Computed values

GaBNP in P3m1, +3.6% (0001) biaxial strain, out-of-plane dimension fixed
functional: TPSS
remark: doubtful: the gap is so narrow that the bands may be inverted
conduction-band effective mass: 0.20 m₀

hexagonal zinc sulfide
functional: Stillinger-Weber (force field)
average volume per atom: 19.8 A^3/atom
experimental value: volume = 19.81 Å³/atom (diffraction)

ordered InP0.5As0.5 in R-3m
functional: DFT (r2SCAN)
formation enthalpy: -0.13 eV per atom

magnesium cyanamide in R-3m, +2.4% (0001) biaxial strain, out-of-plane dimension fixed
functional: GLLB-SC
theoretical E_gap: 6.42 eV

lithium cyanamide in I4/mmm, at a pressure of 3 GPa
functional: rSCAN
theoretical min. direct gap: 4.097 eV

yttrium scandium gallium nitride (YSc2GaN4) in Cmmm
functional: DFT (PBEsol)
theoretical E_gap: 0.40 eV

theta-TaN in P-6m2, at 3 GPa
functional: DFT (PBE)
DOS near E_F (about ±0.2 eV): 0.034 states/eV per atom

rhombohedral antimony, (10-10)-plane biaxial strain: -2%
functional: WC
theoretical E_gap: 0.00 eV
experimental value: unstrained Sb (amorphous): band gap = 0.1 eV

Hf2VCN2 in P3m1
functional: DFT (r2SCAN)
DOS near E_F (about ±0.2 eV): 0.371 states/eV per atom
G_Hill: 173.9 GPa
E_VRH: 424.6 GPa
elastic tensor component C11: 476.0 GPa
elastic tensor component C12: 123.9 GPa
elastic tensor component C13: 156.8 GPa

NaN3 in R-3m
functional: DFT (r2SCAN)
cell parameter a: 3.588 Å
unit-cell edge length c: 15.27 Å
theoretical density: 1.903 g cm⁻³
average nearest-neighbor distance: 1.505 Å
experimental value: a = 3.64, c = 15.2 Å (F5_1 type), density = 1.846 g/cm³ (F5_1, trigonal)

zinc-blende Si0.5Ge0.5 in F-43m, (001)-plane biaxial strain: +0.5%
functional: DFT (PBEsol)
average volume per atom: 21.4 A^3/atom

zinc-blende cadmium telluride, (111)-plane biaxial strain: +1.5%
functional: hybrid DFT (HSE06)
theoretical E_gap: 1.28 eV
experimental value: CdTe (F-43m): band gap = 1.4 eV (p-type electrode)

Hf2ZrCN2 in P3m1
functional: DFT (r2SCAN)
bulk resistivity × MFP, basal plane: 9.331 10⁻¹⁶ Ω m²
bulk resistivity × MFP, c direction: 12.00 10⁻¹⁶ Ω m²
polycrystalline Poisson's ratio ν (Hill average): 0.215
longitudinal sound speed in the polycrystalline material: 6.664 km s⁻¹
v_t (polycrystal): 4.016 km s⁻¹
elastic-constant Debye temperature T_D: 575.8 K

Cu2Al3 intermetallic in P-3m1
functional: rVV10
DOS near E_F (about ±0.2 eV): 0.285 states/eV per atom

ordered In0.5Ga0.5N in P-4m2
functional: MS2
average volume per atom: 13.6 A^3/atom

sodium lanthanum oxide in R-3m
functional: PET-OMAD-S (machine-learned potential)
compression modulus: 185 GPa